Calculated properties

r²SCAN+D3(BJ) run on gamma-CuI (space group F-43m) finished: volume = 26.7 Å³ per atom [measured: volume 29.08 Å³/atom (diffraction)]
r²SCAN run on tetragonal LuYAl2O6 (space group I-42m) finished: volume = 9.9 Å³ per atom
r²SCAN run on SnSi7 (space group P-4m2) finished: volume = 21.7 Å³ per atom
GGA-PBEsol run on Mn3Co3Sn2 (space group P4mm) (remark: not the ground state) finished: volume = 13.1 Å³ per atom
PET-MAD-S 1.6 (machine-learned potential) run on NaAuSe (space group P63/mmc) finished: lowest optical phonon at the zone centre (negative if imaginary) = 27.01 cm⁻¹
GGA-PBEsol run on W3MoO12 (space group P4mm), +2% biaxial strain in the (001) plane finished: mean in-plane stress, positive in tension = 9.053 GPa
r²SCAN run on trigonal sulfur (S) (space group P3_221) (remark: doubtful: it relaxed to a cell whose proportions differ from the given one's by over 8%) finished: shear modulus (Hill average) = 6.48 GPa, Young's modulus (Hill average) = 16.49 GPa, elastic constant C11 = 8.14 GPa, elastic constant C12 = 3.21 GPa, elastic constant C13 = 5.58 GPa [measured: S (Fddd): Young's modulus 19.5 GPa; S (orthorhombic, Fddd): shear modulus 5.3 GPa (single crystal, 298 K, isotropic average)]
r²SCAN run on hexagonal nickel(II) telluride finished: lowest optical phonon at the zone centre (negative if imaginary) = 93.86 cm⁻¹
HSEsol run on γ-Ba4Ta2O9 (space group P6_3/m) finished: calculated band gap = 5.64 eV
GGA-PBEsol run on trigonal MgCoAsCl (space group P3m1) finished: volume = 20.4 Å³ per atom
GGA-PBE run on rhombohedral Al6As (space group R-3m) finished: density of states within about 0.4 eV of the Fermi level = 0.360 states/eV per atom
r²SCAN+D3(BJ) run on hexagonal phosphorus pentafluoride (PF5) (space group P6_3/mmc) finished: calculated smallest direct gap = 8.456 eV
PET-OMat-S (machine-learned potential) run on rhombohedral Na3Fe3PdO8 (space group R-3m) (remark: not the ground state) finished: elastic constant C44 = 32.65 GPa, Poisson's ratio (Hill average) = 0.265, longitudinal speed of sound in a polycrystal = 6.065 km/s, transverse speed of sound in a polycrystal = 3.428 km/s, elastic Debye temperature = 498.9 K
r²SCAN run on hexagonal HfAl (space group P-6m2) finished: density of states within about 0.2 eV of the Fermi level = 0.999 states/eV per atom, mean Fermi velocity = 4.097 10⁵ m/s
r²SCAN+rVV10 run on monoclinic MgZn3O4 (space group Cc) finished: calculated band gap = 1.78 eV [measured: Mg0.25Zn0.75O (alloy, wurtzite, P63mc): band gap 3.8 eV (film, 300 K, optical absorption)]
PBEsol+D3(BJ) run on MgZnO2 (space group R3m) finished: calculated smallest direct gap = 1.650 eV [measured: MgZnO2 (alloy, P63mc): band gap 4.5 eV (film)]
GGA-PBEsol run on monoclinic TaVF (space group Cm), +1% (001) biaxial strain finished: volume = 13.5 Å³ per atom
GGA-PBE run on monoclinic RhPd2 (space group C2/m), uniaxially strained by -1.5% along [100] finished: density of states within about 0.2 eV of the Fermi level = 1.978 states/eV per atom, energy relative to the unstrained cell = 1.923 meV/atom, uniaxial stress, positive in tension = -3.076 GPa
PBE+D3(BJ) run on Mo3ReS8 (space group Imm2), at 2 GPa finished: lattice constant a = 3.115 Å, lattice constant b = 23.58 Å, lattice constant c = 5.414 Å, density = 6.101 g/cm³, mean distance to the nearest neighbour = 2.387 Å, shortest distance from Re to its first shell of neighbours = 2.368 Å
GFN1-xTB (tight binding) run on monoclinic Co4Ni4Si3Ge (space group Pm), uniaxially strained by -2% along [010] finished: energy relative to the unstrained cell = 0.889 meV/atom, uniaxial stress, positive in tension = -1.345 GPa
rev-vdW-DF2 run on orthorhombic WMo3Te8 (space group Pmm2), uniaxially strained by +1% along [001] (remark: doubtful) finished: hole mass (harmonic mean over directions) = 1.459 m_e
rSCAN run on tetragonal niobium dioxyfluoride (NbO2F) (space group P4/mmm) finished: volume = 15.1 Å³ per atom
GGA-PBE run on cubic hafnium silicate (HfSiO4) (space group F-43m) finished: energy of formation = -3.09 eV per atom [measured: HfSiO4 (I41/amd): formation enthalpy -2050 kJ/mol (powder, 298 K, drop solution calorimetry)]
DFT-LDA run on tetragonal yttrium tantalate (YTaO4) (space group P-4m2) finished: energy of formation = -3.50 eV per atom [measured: YTaO4 (M' monoclinic, P2/c): formation enthalpy -2067 kJ/mol (powder, 298 K, oxide melt solution calorimetry with literature oxide enthalpies)]